DFT results

Task: estimate the r2SCAN0 result for SrO (P63/mmc) (started as P63/mmc).
Answer: V/N 20 Å^3/atom
As measured, SrO (Fm-3m) has a volume of 17.01 Å³/atom (diffraction).

Task: estimate the DFT (PBEsol) result for NaIrTe2 (P6_3/mmc, hexagonal).
Answer: V/N 26 Å^3/atom

Task: estimate the optB88-vdW result for Sc2HfCu (P4/mmm, tetragonal).
Answer: V/N 20 Å^3/atom

Q: What does DFT (r2SCAN) give for Sr2CrNbO6 (C2/m, monoclinic) (uniaxial strain ∥ [010]: +2%) (remark: not the ground state)?
A: The V/N is 12 Å^3/atom.

Task: estimate the DFT (r2SCAN) result for V2NbRu (P4/mmm, tetragonal).
Answer: V/N 14 Å^3/atom

Q: What does DFT (r2SCAN) give for Ag6AsPS8 (Pm) (-0.8% uniaxial strain along [100])?
A: The V/N is 22 Å^3/atom.

Q: What does DFT (r2SCAN) give for monoclinic Ga2S3 (Cc, monoclinic)?
A: The V/N is 22 Å^3/atom.
Experimentally, it has a volume of 21.34 Å³/atom (294 K, diffraction).

Q: What does PBEsol+D4 give for CsCl2 (I4/mmm, tetragonal)?
A: The V/N is 36 Å^3/atom.